DFT results

In experiments on CO2 (Pa-3) at ambient pressure, the volume is 14.82 Å³/atom (150 K, diffraction). When tetragonal carbon dioxide (P4₂/mnm) (at 0.5 GPa) is calculated with HSE06+D3 (remark: doubtful: two programs disagree under rVV10), the volume is 14.3 Å3/atom.
Experiment gives unstrained Ge (Fd-3m) a volume of 22.64 Å³/atom (298 K, diffraction). When lonsdaleite germanium (+3% biaxial strain in the (11-20) plane) is calculated with MS-PBEl, the volume is 24.4 Å3/atom.
We ran Stillinger-Weber (force field) on Hg2Zn3S5 (R3m) (-1% uniaxial strain along [1-100]) and found that its volume is 21.7 Å3/atom.
Measurements on C10H5FN2 (P-1) at ambient pressure find a volume of 11.77 Å³/atom (293 K, diffraction). We ran rVV10 on C10H5FN2 (P-1) (at 1.5 GPa) and found that its volume is 10.1 Å3/atom.
When tetragonal Bi₄Lu₅Sb (I4/m) is calculated with MACE-MPA-0 (machine-learned potential), the volume is 29.5 Å3/atom.
When Hf6Co4Cu5Au (Amm2) (at 8 GPa) is calculated with GGA-PBEsol, the volume is 14.5 Å3/atom.
When monoclinic Br₂C₄F₆Te (C2/c) (at 6 GPa) is calculated with PET-MAD-S 1.6+D3(BJ) (machine-learned potential), the volume is 14.1 Å3/atom.
When tetragonal barium tantalum sulfide (BaTa₄S₆) (P4/mmm) is calculated with GGA-PBEsol, the volume is 19.2 Å3/atom.
We ran AM05 on ZrCuAl (Imma) and found that its volume is 15.9 Å3/atom.
We ran PET-OMat-S+D3(BJ) (machine-learned potential) on SbNS2F6 (C2/m) (at 2 GPa) and found that its volume is 15.3 Å3/atom.
We ran DFT-LDA on rhombohedral copper gold sulfide (Cu₃AuS₂) (R32) and found that its volume is 17.6 Å3/atom.
We ran HSE on monoclinic BaLaNbO₆Sr (Cm) and found that its volume is 15.5 Å3/atom.
When Ti3Nb3Ge4 (Amm2) is calculated with r²SCAN, the volume is 16.3 Å3/atom.
We ran HSE on orthorhombic Co₂AuAl₄ intermetallic (Imm2) and found that its volume is 13.5 Å3/atom.
We ran SevenNet-l3i5 (machine-learned potential) on monoclinic AgB₂Ba₂O₆ (C2/m) and found that its volume is 15.0 Å3/atom.
When tetragonal Ta₃Cu₂ intermetallic (I4/mmm) is calculated with r2SCAN+rVV10, the volume is 15.4 Å3/atom.
When hexagonal Sr₂NiPd intermetallic (P6₃/mmc) is calculated with MACE-MPA-0 (machine-learned potential), the volume is 31.0 Å3/atom.
When monoclinic silver iodide (AgI₄) (C2/m) is calculated with rev-vdW-DF2, the volume is 40.4 Å3/atom.
We ran r²SCAN on monoclinic Mg₂Al intermetallic (C2/c) and found that its volume is 20.0 Å3/atom.
We ran rev-vdW-DF2 on monoclinic nitrogen (P2₁) (at 3 GPa) (remark: doubtful: the cell isn't fully relaxed) and found that its volume is 15.1 Å3/atom.
We ran BEEF-vdW on K2LaNb5O15 (P4/mbm) (-3.6% biaxial strain in the (001) plane) and found that its volume is 13.2 Å3/atom.
When rhombohedral AgI₆MnSnTl (R3) is calculated with HSE, the volume is 38.7 Å3/atom.
When tetragonal BrLiO₂ (P4₂/ncm) (+2.4% biaxial strain in the (001) plane) is calculated with r2SCAN+D3(BJ), the volume is 14.0 Å3/atom.
When orthorhombic scandium manganese copper silicide (Sc₂MnCuSi₄) (Amm2) is calculated with PET-OMat-S (machine-learned potential), the volume is 15.5 Å3/atom.
In the lab, unstrained GeV3 (Pm-3n) shows a volume of 13.48 Å³/atom (diffraction). When A15 GeV₃ (+1% uniaxial strain along [110]) is calculated with HSE (remark: doubtful: the cells may differ in a second way, such as a distortion that only some of them made, so their differences needn't come from the stated change), the volume is 13.1 Å3/atom.
We ran GGA-PBEsol on monoclinic platinum palladium silicide (PtPdSi₂) (P2₁/m) (+3.6% biaxial strain in the (010) plane) and found that its volume is 15.1 Å3/atom.
We ran r²SCAN on tetragonal hafnium gallium carbide (Hf₆Ga₂C) (P4/mmm) and found that its volume is 18.5 Å3/atom.
When Ta2W2Cu (I4/mmm) is calculated with r²SCAN, the volume is 15.9 Å3/atom.
We ran SevenNet-0 (machine-learned potential) on BaSrSi4 (P2/m) and found that its volume is 24.6 Å3/atom.
When tetragonal Bi₂Cu₂O₂SSe (P4mm) is calculated with MACE-MPA-0+D3(BJ) (machine-learned potential), the volume is 16.4 Å3/atom.
Experiment gives unstrained Cr (Im-3m) a volume of 11.99 Å³/atom (diffraction). We ran DFT-LDA on bcc chromium metal (+1% biaxial strain in the (001) plane) and found that its volume is 11.0 Å3/atom.
When monoclinic Ag₂Au₄GaInMg₄ (P2/m) is calculated with HSE, the volume is 18.0 Å3/atom.